Simulation summary

According to SevenNet-0+D3(BJ) (machine-learned potential), dimorphite (As4S3) (Pnma) (ε_biax = -1% in the (001) plane) (remark: doubtful: it relaxed to a cell whose proportions differ from the given one's by over 8%) has a mean atomic volume of 24.0 Å3/atom. In experiments on unstrained As4S3 (Pnma), the volume is 26.28 Å³/atom (diffraction). According to HISS, Ta2WMo6 (C2/m) (+2% uniaxial strain along [001]) has a computed bandgap of 0.00 eV. According to rSCAN, In7P4Sb3 (R3m) has a computed bandgap of 0.00 eV. At the GLLB-SC level, BeZn3Se4 (P-43m) (+1.5% uniaxial strain along [001]) shows a reciprocal of the direction-averaged inverse hole effective mass of 0.346 m₀. At the DFT (PBEsol) level, Pb2SnSiAs4 (I-4) (remark: doubtful: the gap is so narrow that the bands may be crossed or inverted) shows a computed direct gap Eg,dir of 0.564 eV. According to AK13, Cd2Hg3ZnSe6 (Cm) (at 4 GPa) has a computed direct gap Eg,dir of 0.969 eV. At the r2SCAN meta-GGA level, CsClF6 (R-3m) shows a median energy of optical excitations of 7.172 eV. According to r2SCAN meta-GGA, Mg8S5Se2Te (P3m1) has an electron effective mass of 0.26 m₀.